First-principles data

formula & symmetry & case & method & result & lab value \\
\hline
CsBrF2 & Pnnm & +1% biaxial strain in the (010) plane & DD-r²SCANH & theoretical minimum direct band gap 8.061 eV & - \\
GaAl2N3 & P3m1, No. 156 & -1% isotropic strain within the (0001) plane & DFT-HSE06 & theoretical minimum direct band gap 4.414 eV & GaAl2N3 (alloy, P63mc): band gap 4.87 eV (film, optical transmittance and reflectance) \\
antifluorite lithia & - & - & PBE0 & theoretical minimum direct band gap 7.883 eV & - \\
CdZn2S2Se & C222 & +1% biaxial strain in the (001) plane & DFT-r2SCAN & theoretical minimum direct band gap 1.394 eV & - \\
Ag2InAlSe4 & I-4, No. 82 & - & DFT-HSE06 & theoretical minimum direct band gap 1.599 eV & - \\
InGa6As7 & I-4m2 & - & DFT-r2SCAN & theoretical minimum direct band gap 0.724 eV & - \\
Mg2HgZn2Te5 & R3m, No. 160 & - & rMGGAC & theoretical minimum direct band gap 1.927 eV & - \\
B3PAsSb & Cm, No. 8 & - & CAM-B3LYP & theoretical minimum direct band gap 4.727 eV & - \\
SrSi2-type barium silicide & - & +1.5% axial strain in the [001] direction & TASK & theoretical minimum direct band gap 0.453 eV & BaSi2 (Pnma): smallest direct gap 1.39 eV (film, 500 nm, 295 K, direct absorption edge from photocurrent spectrum) \\
Ga5P3As2 & Imm2, No. 44 & - & DFT (LDA) & theoretical minimum direct band gap 1.190 eV & GaP0.6As0.4 (alloy, F-43m): smallest direct gap 2.16 eV (polycrystal, 1e+17 carriers per cm³, 300 K, electroreflectance) \\
Rb2SrOsO6 & Fm-3m & - & DD-r²SCANH & theoretical minimum direct band gap 3.032 eV & - \\
Cs3H2F & Immm & +1.5% biaxial strain in the (001) plane, other dimensions held & DFT-HSE06 & theoretical minimum direct band gap 3.795 eV & - \\
InGaSSe & P3m1, No. 156 & +1.5% biaxial (0001) strain at constant perpendicular cell length & CAM-B3LYP & theoretical minimum direct band gap 3.587 eV & - \\
Cs2SrCaI2Br4 & I4/mmm & - & DFT-HSE06 & theoretical minimum direct band gap 5.115 eV & - \\
Ag3VTe4 & P-43m & -1% biaxial strain in the (110) plane & DFT-HSE06 & theoretical minimum direct band gap 1.457 eV; strain energy per atom 0.639 meV/atom; average of the two in-plane principal stresses (tension taken as positive) -0.295 GPa & - \\
ScPdP & F-43m & on the lattice of ScPdAs & DFT-HSE06 & theoretical minimum direct band gap 1.202 eV & - \\